| Crystal | Space group | Case | Theory | Remark | Result | measured |
|---|---|---|---|---|---|---|
| Hf2VSnS8 | P2/m | sheet, 2 layers | r²SCAN+D3(BJ) | - | electron affinity (EA) 6.3 eV | - |
| IrLaO$_5$ | C2/c, #15 | - | AM05 | - | N(E) within ~0.4 eV of E$_F$ 0.667 states/eV per atom; spin polarization P close to the Fermi level 12.10 %; largest single-site spin moment (m$_{max}$) 0.540 Bohr magnetons | - |
| BiTl$_2$LaSe$_4$ | P2/m, #10 | neutral Bi vacancy defect, 32-atom cell | DFT-PBEsol | doubtful: the moment doesn't fit the electron count, so bands are partly filled on this k-mesh | total spin magnetic moment of the cell 0.568 Bohr magnetons; largest single-site spin moment (m$_{max}$) 0.059 Bohr magnetons | - |
| α-VSr$_2$O$_4$ | - | Gd at the vanadium position, 1 in 5 | PBEsol+DMFT | - | max. long-lived d moment (PM state) 0.589 Bohr magnetons; instantaneous d-shell moment (maximum over sites) 1.516 Bohr magnetons | - |
| Co2Ni2GeSi3 | Pm | - | DFT-r2SCAN | - | N(E) within ~0.4 eV of E$_F$ 0.311 states/eV per atom | - |
| HfRuSb | F-43m | (110) surface, 13.2 Å film | DFT-HSE06 | - | vacuum work function 4.0 eV | - |
| SnLaMg$_2$Ge | - | (100)-oriented film, about 9 Å thick, with In for the outermost Mg | DFT-r2SCAN | - | vacuum work function 3.6 eV | - |
| InAg$_3$Ba | - | (100)-oriented film, about 8 Å thick, with Au for the outermost Ag | DFT-HSE06 | - | calculated bandgap 0.0 eV | - |
| In$_3$Au$_2$CoNi$_4$ | Pm, #6 | - | PBEsol+DMFT | - | max. long-lived d moment (PM state) 1.587 Bohr magnetons; instantaneous d-shell moment (maximum over sites) 1.844 Bohr magnetons | - |
| monoclinic zirconia | P2$_1$/c, #14 | vanadium at the Zr position, 1 in 8 | DFT-HSE06 | - | calculated largest eigenvalue gap in the neighborhood of the Fermi level 3.360 eV; calculated E$_{LUMO}$ − E$_{HOMO}$ 3.360 eV; total spin magnetic moment of the cell 1 Bohr magnetons | undoped ZrO2 (P21/c): band gap = 5.5 eV |
| Zn$_4$RuHf$_5$ | P4/mmm, #123 | - | DFT-r2SCAN | - | unit-cell edge length a 3.263 angstrom; unit cell dimension c 16.41 angstrom | - |
| Zr$_2$BN(0 0 1) | Cmcm, #63 | 6.4 Å film | r²SCAN+SOC | - | calculated bandgap 0.0 eV | - |
| Zr$_5$HfN$_5$(1 0 0) | C2/m, #12 | 4.8 Å film | DFT-PBEsol | - | surface energy σ 3.2 J m-2 | - |
| ZnMg$_2$Ba$_3$(1 0 1) | P4/mmm, #123 | 11.7 Å film | DFT-r2SCAN | - | average nearest-neighbor distance ⟨d$_{NN}$⟩ 3.297 angstrom; film thickness measured between the outermost atomic centers 10.63 angstrom; minimum distance between any two atoms 2.998 angstrom | - |
| strontium titanate(11$\bar{2}$0) | R$\bar{3}$, #148 | 8.0 Å film | DFT-r2SCAN | - | calculated lowest direct band-gap energy E$_{dir}$ 3.924 eV | bulk SrTiO3 (cubic perovskite, Pm-3m): smallest direct gap = 3.77 eV (single crystal, 300 K, spectroscopic ellipsometry) |
| PdZrMg | P31m, #157 | neutral Pd-on-Mg antisite, 27-atom cell | DFT-r2SCAN | - | mean outward relaxation of the nearest neighbours around the defect 0.085 angstrom; maximum host-atom displacement Δr$_{max}$ 0.206 angstrom | - |
| VMo2CrN4 | P-6m2 | - | PBEsol+DMFT | - | max. long-lived d moment (PM state) 0.469 Bohr magnetons; instantaneous d-shell moment (maximum over sites) 1.931 Bohr magnetons; quasi-particle mass in units of the bare band mass 1.298 | - |
| rhombohedral aluminum carbide | - | Re at the Al position (4-fold site), 1 in 28 | r²SCAN+D3(BJ) | - | calculated largest eigenvalue gap in the neighborhood of the Fermi level 0.985 eV; calculated E$_{LUMO}$ − E$_{HOMO}$ 0.752 eV | undoped Al4C3 (R-3m): band gap = 3.0 eV (approximate value) |
| Sb$_3$Te$_2$Se$_2$ | C2/m, #12 | - | PET-OMAD-S (machine-learned potential) | - | formation enthalpy -0.1 eV per atom | - |
| Ga$_4$CuPt$_2$Ba(10$\bar{1}$0) | R$\bar{3}$m, #166 | 4.9 Å film | DFT-r2SCAN | - | vacuum work function 3.8 eV | - |
| ordered TiCoCuGa$_{0.5}$Al$_{0.5}$ | P$\bar{4}$m2, #115 | - | DFT-r2SCAN | - | N(E) within ~0.4 eV of E$_F$ 0.736 states/eV per atom | - |
| ordered Rb$_{0.8}$K$_{0.2}$H | R$\bar{3}$m, #166 | neutral Rb vacancy defect (site 2 of 2), 40-atom cell, from the pure elements | SevenNet-0 (machine-learned potential) | - | formation energy E$_f$ 1.3 eV | - |
| Sn$_2$Au$_2$CuAg(0 0 1) | Immm, #71 | 6.8 Å film | DFT (LDA) | doubtful | vacuum work function 4.7 eV | - |
| TaLaBa$_2$O$_6$ | C2/m, #12 | vanadium at the Ta position, 1 in 4 | DFT-HSE06 | - | unit-cell edge length a 10.46 angstrom; length of lattice vector b 6.053 angstrom; unit cell dimension c 6.114 angstrom; avg. dopant–NN distance (6 neighbors) 1.899 angstrom; ΔV$_{atom}$/V$_{atom}$ -1.674 % | - |
| Cs2CaCdI6 | - | (10-10) film, about 7 Å thick | DFT-r2SCAN | - | E$_{vac}$ − E$_{VBM}$ 5.6 eV | - |
| ordered Ga$_{0.625}$Al$_{0.375}$P | Cm, #8 | S at the P position (site 4 of 8), 1 in 16 | DFT (LDA) | doubtful: it includes the strain energy of another functional's geometry | substitution energy E$_{sub}$ 0.2 eV | - |
| AgRuScY(1 1 0) | P4mm, #99 | 11.7 Å film | DFT-r2SCAN | - | average nearest-neighbor distance ⟨d$_{NN}$⟩ 2.770 angstrom; film thickness measured between the outermost atomic centers 9.794 angstrom; minimum distance between any two atoms 2.588 angstrom | - |
| Cu$_2$NiMn(1 0 0) | I4/mmm, #139 | 7.0 Å film | HSE12s | - | N(E) within ~0.2 eV of E$_F$ 0.321 states/eV per atom; spin polarization P close to the Fermi level -13.18 %; largest single-site spin moment (m$_{max}$) 4.410 Bohr magnetons | - |
| ordered Mn$_5$Ge$_{1.5}$Si$_{1.5}$ | P$\bar{6}$2m, #189 | neutral Mn vacancy defect (next to 3 Ge, 10 Mn and 2 Si), 32-atom cell | PBEsol+DMFT | - | max. long-lived d moment (PM state) 3.070 Bohr magnetons; instantaneous d-shell moment (maximum over sites) 3.336 Bohr magnetons | - |
| Y$_5$SbBi$_4$ | Immm, #71 | - | DFT-PBEsol | - | formation enthalpy -1.0 eV per atom | - |
| MoTi$_4$HfN$_6$(1 0 0) | C2/m, #12 | 9.1 Å film | SOGGA | - | calculated bandgap 0.0 eV | - |
| Al$_3$Au$_2$RhHf$_3$ | P$\bar{6}$2m, #189 | - | vdW-DF-cx | - | N(E) within ~0.2 eV of E$_F$ 0.500 states/eV per atom | - |